Simulation summary

Q: What does MACE-MPA-0 (machine-learned potential) give for cubic strontium titanium oxide (input space group Pmmm, No. 47)?
A: The energy relative to the Pm-3m structure is 0.00 meV/atom.

Task: estimate the DFT (PBEsol) result for lead zirconium oxide (Amm2, orthorhombic) (remark: doubtful: it includes the strain energy of another functional's geometry).
Answer: energy relative to the Pm-3m structure -24.63 meV/atom

Q: What does rSCAN give for YAH (yttrium monoaluminate) (remark: doubtful: it includes the strain energy of another functional's geometry)?
A: The energy relative to the Pm-3m structure is -5.80 meV/atom.

Q: What does PW91 give for CaZrO3 (I4/mcm) (remark: doubtful: it includes the strain energy of another functional's geometry)?
A: The energy relative to the Pm-3m structure is -111.0 meV/atom.

Q: What does PBE+D3(BJ) give for arsenic (P63/mmc, hexagonal)?
A: The energy relative to the Pm-3m structure is 164.7 meV/atom.

Task: estimate the PBE0 result for PbTiO3 (P4mm) (remark: doubtful: it includes the strain energy of another functional's geometry).
Answer: energy relative to the Pm-3m structure -43.32 meV/atom

Q: What does r2SCAN meta-GGA give for elemental antimony (P63/mmc, hexagonal) (remark: doubtful)?
A: The energy relative to the Pm-3m structure is 339.2 meV/atom.

Task: estimate the r2SCAN meta-GGA result for caesium lead chloride (Amm2, orthorhombic) (remark: doubtful: it includes the strain energy of another functional's geometry).
Answer: energy relative to the Pm-3m structure -7.29 meV/atom

Q: What does MACE-MPA-0 (machine-learned potential) give for orthorhombic potassium metaniobate?
A: The energy relative to the Pm-3m structure is -12.54 meV/atom.

Task: estimate the MEAM (force field) result for Fe1 Pd3 (Fm-3m, cubic).
Answer: energy relative to the Pm-3m structure 368.5 meV/atom

Q: What does r2SCAN+rVV10 give for S (P3121)?
A: The energy relative to the Pm-3m structure is -572.9 meV/atom.

Task: estimate the SevenNet-l3i5 (machine-learned potential) result for rhombohedral lanthanum gallium oxide.
Answer: energy relative to the Pm-3m structure -55.34 meV/atom

Task: estimate the MACE-MPA-0+D3(BJ) (machine-learned potential) result for orthorhombic SrSnO3 (Pnma).
Answer: energy relative to the Pm-3m structure -48.54 meV/atom

Task: estimate the AM05 result for cubic BaTiO3 (Pm-3m) (started as Pmmm) (remark: doubtful: it includes the strain energy of another functional's geometry).
Answer: energy relative to the Pm-3m structure 0.04 meV/atom

Task: estimate the BLYP result for Fe1 Ni3 (Pmmn, orthorhombic) (remark: doubtful: it includes the strain energy of another functional's geometry).
Answer: energy relative to the Pm-3m structure 15.10 meV/atom

Measurements on BaSnO3 (Pm-3m) find a Poisson's ratio of 0.221 (polycrystal, 95% dense, ultrasonic pulse-echo), a longitudinal speed of sound of 6150 m/s (cubic, single crystal, 298 K, flux-grown), a transverse speed of sound of 3.81 km/s (at 95% of the theoretical density, at room temperature, by ultrasonic pulse-echo, on a sintered polycrystal) and a Debye temperature of 497 K (cubic, single crystal, calorimetric).
Task: estimate the DFT (PBEsol) result for cubic barium metastannate (Pm-3m, cubic) (initial space group P4mm).
Answer: energy relative to the Pm-3m structure 0.00 meV/atom, Poisson's ratio (Hill average) 0.234, longitudinal speed of sound in a polycrystal 6.238 km/s, transverse speed of sound in a polycrystal 3.676 km/s and elastic Debye temperature 501.8 K

Task: estimate the AM05 result for delta-CsPbI3 (Pnma) (remark: doubtful: it includes the strain energy of another functional's geometry).
Answer: energy relative to the Pm-3m structure -29.40 meV/atom

Q: What does SCAN give for rubidium fluoride (F-43m, cubic)?
A: The energy relative to the Pm-3m structure is 73.39 meV/atom.

Q: What does SevenNet-l3i5 (machine-learned potential) give for lithium metaniobate (Pna21, orthorhombic)?
A: The energy relative to the Pm-3m structure is -138.7 meV/atom.

Q: What does WC give for SrZrO3 (Imma) (remark: doubtful: it includes the strain energy of another functional's geometry)?
A: The energy relative to the Pm-3m structure is -51.22 meV/atom.

Task: estimate the MS2 result for Nb1 Ti3 (I4/mmm, tetragonal) (remark: doubtful: it includes the strain energy of another functional's geometry).
Answer: energy relative to the Pm-3m structure 4.20 meV/atom

Task: estimate the PET-OMAD-S (machine-learned potential) result for bcc indium metal.
Answer: energy relative to the Pm-3m structure -103.1 meV/atom

Q: What does DFT (PBE) give for tungstic oxide (P-421m, tetragonal)?
A: The energy relative to the Pm-3m structure is -27.40 meV/atom.

Task: estimate the PW91 result for I1 Na3 S1 (R3m, rhombohedral).
Answer: energy relative to the Pm-3m structure 0.00 meV/atom

Task: estimate the GFN1-xTB (tight binding) result for hexagonal close-packed elemental tin.
Answer: energy relative to the Pm-3m structure -713.1 meV/atom

Task: estimate the DFT-LDA result for cubic perovskite barium metagermanate (initial space group C2/m) (remark: doubtful: it includes the strain energy of another functional's geometry).
Answer: energy relative to the Pm-3m structure -0.01 meV/atom

Q: What does DFT (PBE) give for rhombohedral sodium metaniobate (R3c, rhombohedral) (remark: doubtful: it includes the strain energy of another functional's geometry)?
A: The energy relative to the Pm-3m structure is -25.65 meV/atom.

Task: estimate the DFT (PBEsol) result for cubic barium zirconium oxide (initial space group P4mm).
Answer: energy relative to the Pm-3m structure 0.00 meV/atom

Task: estimate the DFT (PBE) result for tetragonal SrHfO3 (I4/mcm) (remark: doubtful: it includes the strain energy of another functional's geometry).
Answer: energy relative to the Pm-3m structure -30.85 meV/atom

Q: What does PET-MAD-S 1.6 (machine-learned potential) give for PbSe (F-43m) (remark: doubtful: it includes the strain energy of another functional's geometry)?
A: The energy relative to the Pm-3m structure is -16.37 meV/atom.

Task: estimate the DFT-LDA result for Bi (Fm-3m) (remark: doubtful: it includes the strain energy of another functional's geometry).
Answer: energy relative to the Pm-3m structure 126.5 meV/atom

Q: What does r2SCAN meta-GGA give for lead hafnium oxide (Pnma, orthorhombic) (remark: doubtful: it includes the strain energy of another functional's geometry)?
A: The energy relative to the Pm-3m structure is -36.05 meV/atom.